First-principles data

HfZr3S8 (space group P1) / DFT-PBEsol / cell volume per atom 19.7 Å^3/atom
tin dioxide (space group P6₂22) / DFT-PBEsol / cell volume per atom 22.7 Å^3/atom [measured: SnO2 (P42/mnm): volume 11.91 Å³/atom (diffraction)]